Simulation summary

Crystal & Symmetry & System & measured & Theory & Remark & Result \\
\hline
Ti3Ta5C4 & P3m1 & - & - & DFT (PBE) & - & formation energy -0.5 eV atom⁻¹ \\
InScO₃ & R3̄c & - & - & SevenNet-0 (machine-learned potential) & - & modulus of rigidity (Hill average) 55.05 GPa; VRH-averaged elastic modulus E 146.6 GPa; C11 271.1 GPa; C12 165.3 GPa; C13 85.64 GPa; C33 169.8 GPa \\
willemite-II silicon nitride & - & ε_biax = -3% in the (111) plane & unstrained Si3N4 (phase not stated): density 3.18 g/cm³ (ceramic, >99% pure) & DFT (PBE) & - & a 6.393 Å; theoretical density 3.571 g/cc; ⟨dNN⟩ 1.722 Å; smallest first-neighbour distance of nitrogen 1.718 Å; longest N–X distance (X = first-shell neighbor) 1.744 Å; strain component in the direction normal to (111) 1.426 % \\
CsPbCl3 & Pnma & - & - & PBE0 & - & calculated electronic band gap 5.0 eV \\
Li₄Cu₂GeSb & P4̄m2 & ε_biax = +2.4% in the (100) plane & - & DFT (PBE) & - & lattice constant c 6.380 Å; theoretical density 4.793 g/cc; ⟨dNN⟩ 2.629 Å; smallest first-neighbour distance of germanium 2.577 Å; longest Ge–X distance (X = first-shell neighbor) 2.654 Å; strain component in the direction normal to (100) -0.867 % \\
simple cubic antimony & - & P = 2 GPa & Sb (Pm-3m) at ambient pressure: a = 3.16 Å (diffraction); Sb (alpha (grey), rhombohedral, R-3m) at ambient pressure: density 6.68 g/cm³ (298 K) & r2SCAN meta-GGA & - & a 3.054 Å; theoretical density 7.096 g/cc; ⟨dNN⟩ 3.054 Å; smallest first-neighbour distance of antimony 3.054 Å; longest Sb–X distance (X = first-shell neighbor) 3.054 Å; volumetric strain -3.154 % \\
ScCoTe & P4̄3m & - & - & DFT (PBE) & doubtful & average DOS within approximately ±0.4 eV of the Fermi level 0.609 states/eV per atom \\
Ti₄Cr₂AlSn & R3̄m & - & - & SevenNet-l3i5 (machine-learned potential) & - & modulus of rigidity (Hill average) 23.04 GPa; VRH-averaged elastic modulus E 65.85 GPa; C11 181.2 GPa; C12 133.7 GPa; C13 138.6 GPa; C33 212.9 GPa \\
InGaAlP₃ & Cm & P = 2 GPa & - & r2SCAN meta-GGA & doubtful & electron band mass 0.35 mₑ \\
Ba₂RuVO₆ & P4/mmm & uniaxial [110] strain of +1% & - & MACE-MPA-0 (machine-learned potential) & - & average volume per atom 13 Å3/atom \\
CsRbGe₂Br₆ & Pm & - & - & DFT (PBEsol) & - & lowest optical-branch frequency at the BZ center (negative for an imaginary mode) 13.59 1/cm; average high-frequency dielectric constant 3.624; long-wavelength refractive index n∞ averaged over polarisation directions 1.904 \\
SnPb₄SSe₄ & I4mm & uniaxial [100] strain of +1% & - & PBE0 & - & calculated electronic band gap 0.9 eV \\
Al₇P₃As₂Sb₂ & R3m & ε_biax = -3% in the (0001) plane & - & WC & - & E_strain 21.19 meV per atom; mean in-plane stress (negative in compression) -4.691 GPa \\
LiFe₂AgO₆ & R32 & - & - & PET-OMat-S (machine-learned potential) & - & average volume per atom 10 Å3/atom \\
Ti3Ni3GeSi2 & P-62m & at 12 GPa & - & DFT-LDA & - & average volume per atom 12 Å3/atom \\
CoAl₄ & I4/m & +1.6% uniaxial deformation along [001], cell otherwise fixed & - & DFT (PBEsol) & - & ⟨dNN⟩ 2.653 Å; smallest first-neighbour distance of aluminum 2.644 Å; longest Al–X distance (X = first-shell neighbor) 2.799 Å \\
InBi (indium bismuthide) & P4/nmm & uniaxial [001] strain of +2.4% & unstrained InBi (P4/nmm): volume 29.88 Å³/atom (diffraction) & DFT (PBEsol) & - & average volume per atom 29 Å3/atom \\
BaCl₂ (barium chloride) & P3̄m1 & - & - & HSE06@PBE & - & calculated electronic band gap 6.3 eV \\
InGaAl₂N₄ & Pm & - & - & DFT-LDA & - & average volume per atom 12 Å3/atom \\
L12 ScPd₃ & Pm3̄m & - & - & SCAN & - & average DOS within approximately ±0.2 eV of the Fermi level 0.602 states/eV per atom; Fermi velocity averaged over the Fermi surface 3.998 10⁵ m/s \\
TiOS & Cmmm & - & - & DFT (PBE) & - & calculated electronic band gap 0.0 eV \\
PbTiS₃ & R3m & - & - & r2SCAN meta-GGA & - & calculated electronic band gap 0.0 eV \\
AuB3P3 & Pm & - & - & DFT (PBE) & - & formation energy 0.1 eV atom⁻¹ \\
Si₃GePd₂ & F222 & - & - & r2SCAN meta-GGA & - & average DOS within approximately ±0.2 eV of the Fermi level 0.370 states/eV per atom \\
NaCl-type potassium hydride & - & - & - & LDA (VWN) & - & calculated direct band gap 3.060 eV \\
hexagonal cadmium telluride & - & - & CdTe (F-43m): volume 34.01 Å³/atom (diffraction) & DFT (PBEsol) & - & average volume per atom 34 Å3/atom \\
HfGeO₄ (hafnium germanate) & Cmmm & ε_biax = +1% in the (001) plane & unstrained HfGeO4 (I41/a): volume 10.34 Å³/atom (diffraction) & LAK & - & average volume per atom 11 Å3/atom \\
Zn₃S₂Se & Cm & atomic ordering with Cm symmetry & - & DFT-LDA & - & average volume per atom 20 Å3/atom \\
MgInAlO₄ & R3m & P = 4.5 GPa & - & HSE06 hybrid DFT & - & calculated direct band gap 4.458 eV \\
Mn₅Fe₅B₄Si₂ & Cm & - & - & PET-OMat-S (machine-learned potential) & - & bulk modulus 196 GPa \\
W4S5Se3 & Pm & - & - & HSE06@PBE & - & calculated direct band gap 1.610 eV \\
V2Al & P42/mnm & -2.4% biaxial strain in the (001) plane & - & DFT (PBE) & - & average DOS within approximately ±0.4 eV of the Fermi level 0.963 states/eV per atom; E_strain 15.66 meV per atom; mean in-plane stress (negative in compression) -7.660 GPa \\